DFT results

crystal  space group  case  observed  method  remark  result
KMnAs3O9  No. 188  -  -  r²SCAN  -  magnetization M 0.00 μB per atom
HfTi3  No. 123  -  -  BLYP  -  DOS within ~0.2 eV of EF 1.882 states/eV per atom
HfVTi2O8  No. 3  -  -  GGA-PBEsol  -  magnetization M 0.08 μB per atom
indium nitride (InN)  No. 194  -  InN (wurtzite, P63mc): bulk modulus = 125 GPa (X-ray diffraction)  GFN1-xTB (tight binding)  -  bulk elastic modulus 108 GPa
GaAl2P3  P3m1  -  -  PBE+D3(BJ)  -  calculated bandgap energy 1.61 eV
GeSSe  No. 156  -  -  optB88-vdW  -  volume 22.1 Å^3/atom
BaPbZr2O6  No. 123  +1.6% [001] uniaxial strain  -  GGA-PBEsol  doubtful  directional harmonic mean hole mass ⟨1/mh*⟩⁻¹ 1.524 m_0
vacancy-ordered double perovskite cesium hexachlorostannate  No. 225  ε_biax = -3% in the (110) plane  unstrained Cs2SnCl6 (Fm-3m): volume = 30.97 Å³/atom (diffraction)  GGA-PBE  -  volume 33.4 Å^3/atom